Computed values

| compound | symmetry | functional | volume per atom [Å³/atom] | lab value |
|---|---|---|---|---|
| WC-type zirconium monosulfide | - | DFT (r2SCAN) | 17.9 | ZrS (P4/nmm): volume 19.88 Å³/atom (diffraction) |
| GaAl3PAs3 | Pmm2 | AM05 | 22.3 | - |
| MgCaC3 | Pmn2_1 | DFT (r2SCAN) | 14.6 | - |
| Zn5BeSSe5 | Pm | DFT (PBEsol) | 20.9 | - |